{"compound": "Ga₂GeRb₂Si", "space_group": "#38", "method": "r²SCAN-L", "theoretical band gap [eV]": 0.24}
{"compound": "Mo-Pt-Rh compound Mo₂PtRh", "space_group": "#65", "method": "DFT-PBEsol", "theoretical band gap [eV]": 0.00}
{"compound": "Nb-Ta-Mo compound Nb₂TaMo", "space_group": "#35", "method": "HISS", "theoretical band gap [eV]": 0.00}
{"compound": "ScRhPt2", "space_group": "P4/mmm", "system": "+1% uniaxial strain along [100]", "method": "DFT (LDA)", "theoretical band gap [eV]": 0.00}
{"compound": "LaO₆SbSr₂", "space_group": "#12", "method": "evGW0@r²SCAN", "theoretical band gap [eV]": 5.92}
{"compound": "CdMg₄S₄Se", "space_group": "#119", "system": "-4.5% biaxial strain in the (110) plane, other dimensions held", "method": "DFT-HSE06", "theoretical band gap [eV]": 3.93}
{"compound": "cesium iodate", "space_group": "#160", "measured": "band gap 4.2 eV (powder)", "method": "DFT-PBEsol", "theoretical band gap [eV]": 2.76}
{"compound": "GeHfO₈Zr₂", "space_group": "#12", "method": "DFT-HSE06", "theoretical band gap [eV]": 3.87}
{"compound": "2H-tungsten diselenide", "system": "+2.4% shear strain between [11-20] and [1-100]", "measured": "unstrained WSe2 (2H, P63/mmc): band gap 1.3 eV (time-resolved ARPES)", "method": "HSE06+D3", "theoretical band gap [eV]": 1.52}
{"compound": "Y-Sc-Ni-Ga compound YScNi₄Ga₂", "space_group": "#187", "method": "HISS+SOC", "theoretical band gap [eV]": 0.00}
{"compound": "lithium iodate", "space_group": "#173", "system": "at 10 GPa", "measured": "LiIO3 (P63) at ambient pressure: band gap 4.37 eV (room-temperature experimental gap)", "method": "RS-DDH", "theoretical band gap [eV]": 5.14}
{"compound": "BaSSe₂", "space_group": "#113", "method": "DFT-HSE06", "theoretical band gap [eV]": 1.93}
{"compound": "Al₂Ga₂N₃P", "space_group": "#156", "system": "+0.8% biaxial strain in the (0001) plane", "method": "DFT-HSE06", "theoretical band gap [eV]": 0.00}
{"compound": "cubic strontium chloride", "system": "-2.4% uniaxial strain along [110], other dimensions held", "measured": "unstrained SrCl2 (Fm-3m): band gap 7.5 eV", "method": "evGW0@r²SCAN", "theoretical band gap [eV]": 8.25}
{"compound": "Ag₂CdGeS₂Te₂", "space_group": "#5", "method": "DFT-HSE06", "theoretical band gap [eV]": 1.06}
{"compound": "Ga₇P₅Sb₂", "space_group": "#160", "method": "PBEsol+D3", "theoretical band gap [eV]": 0.00}
{"compound": "Ba₂GeO₆Zr", "space_group": "#225", "method": "DFT-r2SCAN", "theoretical band gap [eV]": 4.43}
{"compound": "ZrTa3O6", "space_group": "R-3", "method": "DFT-r2SCAN", "theoretical band gap [eV]": 1.30}
{"compound": "strontium nitride hydride", "space_group": "#164", "method": "DFT-r2SCAN", "theoretical band gap [eV]": 2.02}
{"compound": "BeZnSeTe", "space_group": "P3m1", "system": "at 1.5 GPa", "method": "DFT-PBEsol", "theoretical band gap [eV]": 1.38}
{"compound": "ScPdGe", "space_group": "P-62m", "measured": "band gap 0 eV (a metal, no gap)", "method": "HSE03", "theoretical band gap [eV]": 0.00}
{"compound": "CdMgSTe", "space_group": "Pmm2", "system": "-0.75% biaxial strain in the (100) plane", "method": "revPBE0", "theoretical band gap [eV]": 2.62}
{"compound": "magnesium lead titanium oxide MgPbTi₂O₆", "space_group": "#25", "method": "DFT-r2SCAN", "theoretical band gap [eV]": 3.06}
{"compound": "hafnium molybdenum titanium nitride HfMoTi₂N₄", "space_group": "#47", "method": "DFT-HSE06", "theoretical band gap [eV]": 0.00}